Relaxed structures from a DFT study of Na on Zn's site in ZnInGaO4 (R3m)

They can include metastable forms and reference structures, such as a clean host or a free molecule. Learned potentials proposed many of the starting structures, and made any amorphous part.

A periodic cell (Ga9In9NaO36Zn8, charge +1, net moment 2 μB), relaxed in DD-RSH-CAM with forces of up to 0.13 eV/Å left:
63
Lattice="-4.966 -8.6013 0 4.966 -8.6013 0 -1.6553 -4.7785 8.5883" pbc="T T T"
Zn -0.013 -11.465 0.018
Zn 3.298 -11.455 0.028
Na 4.919 -8.601 0.048
Zn 0.002 -5.739 0.011
O -0.024 -15.019 0.538
O -3.09 -9.687 0.494
O -1.669 -12.448 0.583
O 1.646 -12.425 0.586
O 0 -9.553 0.587
O -1.655 -6.687 0.581
O 1.655 -6.693 0.581
O 0 -3.829 0.579
O 3.156 -9.633 0.661
O 0.045 -17.173 2.408
O -1.612 -14.362 2.513
O 1.61 -14.37 2.487
Ga -1.654 -12.422 2.541
Ga 1.638 -12.434 2.537
O -0.013 -11.468 2.489
O -3.302 -11.404 2.475
Ga -0.023 -9.558 2.538
Ga 3.27 -9.578 2.529
O -1.717 -8.631 2.473
Ga -1.672 -6.704 2.545
Ga 1.654 -6.691 2.544
O -0.007 -5.742 2.513
Ga 0.003 -3.82 2.531
O 3.307 -11.51 2.567
O 1.617 -8.583 2.588
Ga 0.001 -15.312 2.715
Ga -3.335 -9.543 2.715
O -1.617 -18.141 4.456
O -3.297 -15.263 4.485
O -4.911 -12.407 4.451
O -1.674 -12.432 4.468
O 1.613 -12.443 4.46
O -0.048 -9.563 4.471
O -1.678 -6.724 4.461
O 0.003 -15.32 4.577
O -3.342 -9.539 4.568
In -0.017 -11.473 5.518
In 3.311 -11.483 5.465
In 1.647 -8.599 5.474
In -0.009 -5.724 5.501
In -1.666 -14.332 5.58
In 1.672 -14.324 5.592
In -3.31 -11.478 5.564
In -1.66 -8.598 5.587
In -0.022 -17.203 5.657
O 1.647 -10.504 6.531
O -1.629 -4.755 6.482
O -1.697 -16.256 6.616
O -3.314 -13.37 6.589
O -0.015 -13.364 6.599
O -4.981 -10.533 6.596
O -1.66 -10.522 6.611
O -3.305 -7.64 6.633
O 0.004 -7.648 6.565
Zn -3.176 -13.314 8.526
Zn 1.52 -10.452 8.476
Zn -4.85 -10.432 8.537
Zn -0.002 -7.783 8.514
Zn -0.004 -13.392 8.582
